Computed values

[PBE] cubic perovskite barium zirconium oxide, input structure: Amm2 (No. 38): V/N = 15.2 Å³ per atom; vs experiment: volume = 14.73 Å³/atom (diffraction)
[PBEsol] tetragonal IMgS₂Sc (space group I-4m2): V/N = 26.2 Å³ per atom
[PBEsol] tetragonal As₂BaNi₂ (space group I4/mmm), external pressure of 20 GPa: V/N = 15.7 Å³ per atom
[MACE-MPA-0 (machine-learned potential)] MgZn2 (space group C2/m): V/N = 16.8 Å³ per atom; vs experiment: MgZn2 (P63/mmc): volume = 16.23 Å³/atom (diffraction)
[LDA] rhombohedral NiRu (space group R-3m), -1.6% biaxial strain parallel to (0001): V/N = 11.5 Å³ per atom
[r2SCAN] monoclinic Ge₇Mo₄Si (space group Pm): V/N = 15.5 Å³ per atom
[GFN1-xTB (tight binding)] monoclinic PtSe₄Zr (space group P2/m), external pressure of 1.5 GPa (remark: doubtful: it relaxed to a cell whose proportions differ from the given one's by over 8%): V/N = 20.9 Å³ per atom
[r²SCAN+D4] rhombohedral As₂BGa (space group R3m): V/N = 17.9 Å³ per atom
[PBEsol] B3 aluminium antimonide, +1% biaxial strain parallel to (111): V/N = 29.8 Å³ per atom; vs experiment: unstrained AlSb (F-43m): volume = 28.86 Å³/atom (diffraction)
[r²SCAN+D3(BJ)] trigonal TlGaS₂ (thallium thiogallate) (space group P3m1): V/N = 24.1 Å³ per atom
[PET-OMat-S (machine-learned potential)] orthorhombic AgAuTe (space group Cmcm) (remark: doubtful: it relaxed to a cell whose proportions differ from the given one's by over 8%): V/N = 28.1 Å³ per atom
[PBE] cubic BiKTl₂ (space group Fm-3m): V/N = 33.9 Å³ per atom